Simulation summary

compound, space group, system, method, remark, result, experimental value
Al2Cu5Pt, "R-3m, No. 166", -, GGA-PBEsol, -, density of states within about 0.2 eV of the Fermi level 0.262 states/eV per atom, -
ferroelectric TaLiO3, -, +1.5% equibiaxial strain in (0001), PET-MAD-S 1.6+D3(BJ) (machine-learned potential), -, volume 10.6 Å³ per atom, unstrained TaLiO3 (R3c): volume 10.56 Å³/atom (diffraction)
Ni8PdFe2Mn, "Pmmm, No. 47", -, MACE-MPA-0 (machine-learned potential), -, bulk modulus 193 GPa, -
Sn3NiRbO8, "Cm, No. 8", -, PBE+U, -, magnetic moment 0.08 μB per atom, -
Ag10Cu2Sn3Sb, Pm, -, revPBE+D3(BJ), doubtful: it includes the strain energy of another functional's geometry, formation energy -0.01 eV per atom, -
Zn4GeSiO8, "I-4, No. 82", -1% uniaxial deformation along [110], PBEsol+D3, -, electron effective mass 0.28 electron masses, -
Sn4S5Se3, "R3m, No. 160", "ε_biax = +1.6% in the (0001) plane, all other strains zero", LDA, -, "energy relative to the unstrained cell 3.822 meV/atom; mean in-plane stress, positive in tension 1.632 GPa", -
ScInSTe2, -, "two-dimensional crystal, in-plane εxx = εyy = -2%", LDA, doubtful: the gap is so narrow that the bands may be crossed or inverted, calculated smallest direct gap 1.035 eV, -